Computed values

Q: What does PET-OMat-S (machine-learned potential) give for tetragonal Cr2O4Zn (space group No. 141) (remark: doubtful)?
A: The mean atomic volume is 10.9 A^3/atom.
Experimentally, Cr2O4Zn (Fd-3m) has a volume of 10.32 Å³/atom (298 K, diffraction).

Task: estimate the AM05 result for tetragonal HfO9Pb3Ti2 (space group No. 123).
Answer: CBM effective mass 0.73 m0